Y2InGaO6 [P-6m2, No. 187], pressurized to 2 GPa | HSEsol | theoretical lowest direct band-gap energy E_dir 4.221 eV
CuSbF4 [Cmmm], at 12 GPa | SevenNet-l3i5 (machine-learned potential) | atomic volume 13 Å^3/atom
NiO [R-3m], -2.4% uniaxial strain along [0001] | revPBE | magnetic moment per atom 0.0 Bohr magnetons per atom
NbReGe2Si2 [Cm] | PBEsol | atomic volume 14 Å^3/atom
Si2N2O [Cmc21], -3% biaxial strain in the (010) plane | PBEsol (remark: doubtful) | direction-averaged hole mass mh (harmonic mean) 3.711 m_0
ThAu2 [P6/mmm, No. 191], pressurized to 4.5 GPa | r2SCAN | a-axis lattice constant 4.745 Å | unit cell dimension c 3.369 Å | density 15.82 g/cm³ | mean distance to the closest neighbouring atom 2.898 Å | d_min(Au–first shell) 2.739 Å | longest Au–neighbour distance in the first coordination sphere 2.739 Å [experimental value: ThAu2 (P6/mmm) at ambient pressure: a = 4.747, c = 3.421 Å (diffraction)]
Na2Nb2O3Se3 [R3, No. 146], cell parameters taken from Na2Nb2O3S3 | r²SCAN+D3(BJ) | conduction-band effective mass 0.71 m_0
HfMo3N4 [P-3m1, No. 164], (0001)-plane biaxial strain: -4.5%, cell clamped out of plane | PBE | density of states N(E) averaged over approximately EF ± 0.2 eV 0.334 states/eV per atom | strain energy per atom 105.8 meV atom⁻¹ | mean in-plane stress σ∥ (positive = tensile) -39.47 GPa
Hg6SSe5 [R3, No. 146] | SevenNet-l3i5 (machine-learned potential) | elastic stiffness coefficient c44 10.56 GPa | Poisson's ratio (Hill) 0.375 | isotropic aggregate VP 2.804 km/s | transverse acoustic velocity vT in polycrystalline form 1.256 km/s | Debye temperature derived from elastic moduli 135.4 K
Ti2CO2 [I-4m2], at 9 GPa | PBEsol | relative volume variation -11.04 %
CaCH2O3Cl [C2/m] | PBEsol | a-axis lattice constant 9.774 Å | unit-cell parameter b 7.256 Å | unit cell dimension c 6.921 Å | density 2.471 g/cm³ | mean distance to the closest neighbouring atom 1.412 Å | β angle of the conventional unit cell 131.1 degrees [experimental value: b = 7.38 Å (single crystal, 297 K, single-crystal X-ray diffraction, on the paper's own axes)]
SnNbS2Se2 [P3m1, No. 156] | PBE+D3(BJ) | density of states N(E) averaged over approximately EF ± 0.2 eV 0.407 states/eV per atom | Hill shear modulus 24.74 GPa | VRH-averaged elastic modulus E 61.55 GPa | elastic stiffness coefficient c11 129.5 GPa | elastic stiffness coefficient c12 33.08 GPa | elastic stiffness coefficient c13 11.84 GPa
MgZn2-type TiZn2 | MACE-MPA-0 (machine-learned potential) | atomic volume 15 Å^3/atom [experimental value: volume = 15.19 Å³/atom (diffraction)]
NbO2 (niobium dioxide), two-dimensional structure | MACE-MPA-0 (machine-learned potential) | in-plane ⟨Y2D⟩ 180.2 N/m
CdSnO3 [R32], +3% biaxial strain in the (0001) plane, other dimensions held | PBEsol | mean distance to the closest neighbouring atom 2.147 Å | d_min(Cd–first shell) 2.244 Å | longest Cd–neighbour distance in the first coordination sphere 2.541 Å
ScGa2AlO6 [R3] | HSE06 | theoretical band gap 5.6 eV
GeSi3 [R3m, No. 160], +2.4% axial strain in the [0001] direction | PET-OMat-S (machine-learned potential) | strain energy per atom 5.925 meV atom⁻¹ | uniaxial stress (tension positive) 3.731 GPa
Ti3NiSi4 [Pm, No. 6], under biaxial strain of +2.25% in the (001) plane | PET-MAD-S 1.6 (machine-learned potential) | atomic volume 14 Å^3/atom
Tl2PbSnBr6 [P4/m], at 4 GPa | SevenNet-l3i5 (machine-learned potential) | atomic volume 33 Å^3/atom
NbMoN2 [P-6, No. 174], cell parameters taken from HfMoN2 | PW91 | density of states N(E) averaged over approximately EF ± 0.4 eV 0.590 states/eV per atom
InGaAl2N4 [Pm, No. 6], under biaxial strain of +2.4% in the (010) plane | PBE | theoretical lowest direct band-gap energy E_dir 1.312 eV
Re4S3Te5 [P3m1] | rVV10 | elastic stiffness coefficient c33 55.99 GPa | elastic stiffness coefficient c44 10.17 GPa
CsSrGa4H4 [P2/m, No. 10] | PET-OMat-S (machine-learned potential) | frequency of the lowest Γ-point optical mode (negative values denote imaginary frequencies) 43.52 cm-1
Cu2InGaO4 [P-3m1] | GW (G₀W₀@PBEsol) | theoretical lowest direct band-gap energy E_dir 1.982 eV